Computed values

EAM (force field) run on orthorhombic Ag2AuCu5 [Cmmm] (remark: doubtful: it relaxed to a cell whose proportions differ from the given one's by over 8%) finished: cell volume per atom = 14.1 A^3/atom
DFT-PBEsol run on tetragonal AlGe2Pd7 [I4/mmm] finished: cell volume per atom = 15.3 A^3/atom
r2SCAN+D3(BJ) run on tetragonal Nb3Se2 [I4/mmm] finished: cell volume per atom = 19.3 A^3/atom
DFT (r2SCAN) run on monoclinic AuPd8Zn2 [C2/m] finished: cell volume per atom = 14.8 A^3/atom
DFT-PBEsol run on monoclinic Al4As2B3Ga3P8 [Cm] (remark: doubtful: it relaxed to a cell whose proportions differ from the given one's by over 8%) finished: cell volume per atom = 17.8 A^3/atom
PET-OMat-S (machine-learned potential) run on hexagonal Nb2TiZn6 [P6/mmm] finished: cell volume per atom = 15.6 A^3/atom
DFT-PBEsol run on monoclinic PSeSiTeY4 [P2/m] finished: cell volume per atom = 24.4 A^3/atom
DFT-PBEsol run on orthorhombic AsCs2MgPPb [Pmm2] finished: cell volume per atom = 32.6 A^3/atom
DFT (r2SCAN) run on GeSe2 [P3121] finished: cell volume per atom = 27.4 A^3/atom
hybrid DFT (HSE06) run on monoclinic Co2Ir6RhTi3 [P2/m] finished: cell volume per atom = 13.4 A^3/atom
Stillinger-Weber (force field) run on Hg2Zn3S2Te3 [Imm2] finished: cell volume per atom = 26.7 A^3/atom
DFT (r2SCAN) run on tetragonal Pd3Pt4Ru [I4/mmm] finished: cell volume per atom = 14.9 A^3/atom
DFT-PBEsol run on monoclinic La8PdSn2 [C2/m] finished: cell volume per atom = 30.3 A^3/atom
hybrid DFT (HSE06) run on rocksalt magnesium selenide [Fm-3m] finished: cell volume per atom = 20.3 A^3/atom
DFT-PBEsol run on monoclinic CO5Sc5 [C2/m] finished: cell volume per atom = 11.7 A^3/atom
SevenNet-l3i5 (machine-learned potential) run on monoclinic AsCa2Fe2P3Rh2 [C2] finished: cell volume per atom = 15.5 A^3/atom
DFT-PBEsol run on hexagonal Al3CuNb2 [P6_3/mmc] finished: cell volume per atom = 14.8 A^3/atom
HISS run on Be3Mn4Si3O12Se [P-43n] (remark: not the ground state) finished: cell volume per atom = 12.6 A^3/atom
PET-OMAD-S (machine-learned potential) run on Ba2AgCu [P21/m] finished: cell volume per atom = 31.9 A^3/atom
DFT (r2SCAN) run on rhombohedral CHfNTa [R-3m] finished: cell volume per atom = 11.4 A^3/atom
DFT (r2SCAN) run on In5PAs4 [I4/mmm] finished: cell volume per atom = 22.5 A^3/atom
r2SCAN+D3(BJ) run on monoclinic PdS6Ta2 [C2/m] finished: cell volume per atom = 19.4 A^3/atom [observed: volume 19.25 Å³/atom (diffraction)]
PET-OMat-S (machine-learned potential) run on monoclinic Ge5Se6 [C2/m] finished: cell volume per atom = 23.5 A^3/atom
hybrid DFT (HSE06) run on IrCoZn6 [Pmm2] finished: cell volume per atom = 13.4 A^3/atom